crystal; symmetry; case; functional; remark; calculated Eg [eV]; experimental value
Ge2Si5; C2/m; (100) surface, 15.7 Å film, hydrogen-capped; HSE; -; 1.4; -
Mn2CoBi3S6; C2/m; -; HISS; -; 0.0; -
RbK2P; Fm-3m; (110) surface, 8.4 Å film; r2SCAN+SOC; -; 0.4; -
ordered Rb₀.₅Na₂.₅As; Immm; -; HSE; -; 0.4; -
AlFe₂Mo(110) slab; Fm3̄m; 4.1 Å thin film; DFT-LDA; not the ground state; 0.0; -
Al₄Ba₂Ga₃Si; P4̄m2; -; HSE; -; 0.0; -
ordered Mg₀.₄Cd₀.₆Te(100) slab; I4̄m2; 4.6 Å thin film; HSE; -; 3.0; Mg0.4Cd0.6Te (alloy, F-43m): band gap = 2.35 eV (film, 5 K)
Al4Sb3P; Imma; -; HSE12s; -; 1.2; -
Pt₃Rh; Pm3̄m; -; v2-sregTM; -; 0.0; -
P₆Sc₅Zr(010) slab; C2/m; 11.1 Å thin film; vdW-DF-cx; -; 0.0; -
stishovite (SiO2); P42/mnm; (100) surface, 8.4 Å film; HSE; -; 6.8; bulk SiO2 (P42/mnm): optical gap = 8.75 eV (single crystal, 290 K, optical absorption threshold)
As₄Ba₃Ca₃P₂; R32; -; HSE12; -; 0.9; -